chalcopyrite BCuS2, O_S, 1 of 16 replaced by HSE06 => calculated largest eigenvalue gap in the neighborhood of the Fermi level 2.837 eV, calculated electronic gap between occupied and empty levels 2.837 eV; vs experiment: undoped BCuS2 (I-42d): band gap = 3.61 eV (powder, UV-Vis diffuse reflectance)
rhombohedral CdS [No. 160] by DD-r2SCANH => calculated largest eigenvalue gap in the neighborhood of the Fermi level 2.705 eV, calculated electronic gap between occupied and empty levels 2.705 eV; vs experiment: CdS (greenockite, P63mc): band gap = 2.4 eV
tetragonal AgO2Rb5Te [No. 123], neutral Va_O, 36-atom supercell by r2SCAN => calculated largest eigenvalue gap in the neighborhood of the Fermi level 0.772 eV, calculated electronic gap between occupied and empty levels 0.673 eV
ScGa5Al2N8 [Cm], neutral N vacancy (site 1 of 8), 32-atom cell by HSE06 => calculated largest eigenvalue gap in the neighborhood of the Fermi level 1.281 eV, calculated electronic gap between occupied and empty levels 0.874 eV, total magnetization of the cell 1 μ_B, maximum spin magnetic moment on a single atom 0.105 μ_B
tetragonal MgO2Zn [No. 115], neutral Mg_Zn, 32-atom supercell by HSE06 => calculated largest eigenvalue gap in the neighborhood of the Fermi level 3.609 eV, calculated electronic gap between occupied and empty levels 3.609 eV; vs experiment: Mg0.5Zn0.5O (alloy): band gap = 4.5 eV (film, metastable solid solution)
trigonal InN6Sc4Y [No. 164], P_N (next to 3 Sc and 3 Y), 1 of 18 replaced by evGW0@r2SCAN => calculated largest eigenvalue gap in the neighborhood of the Fermi level 0.812 eV, calculated electronic gap between occupied and empty levels 0.812 eV
monoclinic Y2O3 [C2/m] by HSE06 => calculated largest eigenvalue gap in the neighborhood of the Fermi level 5.618 eV, calculated electronic gap between occupied and empty levels 5.618 eV; vs experiment: Y2O3 (Ia-3): band gap = 5.6 eV (approximate)
orthorhombic perovskite F3KMn [No. 62] by HSE06 (remark: not the ground state) => calculated largest eigenvalue gap in the neighborhood of the Fermi level 3.919 eV, calculated electronic gap between occupied and empty levels 3.919 eV, maximum spin magnetic moment on a single atom 4.471 μ_B; vs experiment: ordered moment = 4.8 μB (for Mn, give or take 0.2, at 10 K, by neutron diffraction, on a powder)
rhombohedral HgS4Te2Zn5 [No. 146], neutral Va_Zn (site 1 of 3), 24-atom supercell by LDA => calculated largest eigenvalue gap in the neighborhood of the Fermi level 0.428 eV, calculated electronic gap between occupied and empty levels 0.000 eV
tetragonal GaLi2Se4Tl [No. 82], neutral Ga_Tl, 64-atom supercell by RS-DDH => calculated largest eigenvalue gap in the neighborhood of the Fermi level 2.426 eV, calculated electronic gap between occupied and empty levels 2.426 eV
Mn2S6Ti, neutral Va_S (next to 2 Mn and 1 Ti) in a sheet, 27-atom supercell by HSE06 (remark: doubtful: the run may have ended in a false, metastable or unconverged electronic or spin state) => calculated largest eigenvalue gap in the neighborhood of the Fermi level 0.593 eV, calculated electronic gap between occupied and empty levels 0.593 eV, total magnetization of the cell 18 μ_B, maximum spin magnetic moment on a single atom 3.562 μ_B
Pb4Sn3S4Se3 [Cm], neutral S vacancy (site 4 of 4), 42-atom cell by HSE06 (remark: doubtful: the cells may differ in a second way, such as a distortion that only some of them made, so their differences needn't come from the stated change) => calculated largest eigenvalue gap in the neighborhood of the Fermi level 0.234 eV, calculated electronic gap between occupied and empty levels 0.234 eV
tetragonal BiOSe [No. 139] by HSE06 => calculated largest eigenvalue gap in the neighborhood of the Fermi level 1.042 eV, calculated electronic gap between occupied and empty levels 1.042 eV
Al8AsSb7 [P3m1], B substituting for Al (site 6 of 8), 1 in 32 by DD-r2SCANH => calculated largest eigenvalue gap in the neighborhood of the Fermi level 0.939 eV, calculated electronic gap between occupied and empty levels 0.939 eV
monoclinic As2B5N3 [No. 8] by r2SCAN => calculated largest eigenvalue gap in the neighborhood of the Fermi level 0.235 eV, calculated electronic gap between occupied and empty levels 0.235 eV
monoclinic Ag2S3Si [No. 14], Mn_Ag (3-fold site), 1 of 8 replaced by HSE06 => calculated largest eigenvalue gap in the neighborhood of the Fermi level 1.417 eV, calculated electronic gap between occupied and empty levels 0.000 eV, total magnetization of the cell 4 μ_B, maximum spin magnetic moment on a single atom 4.094 μ_B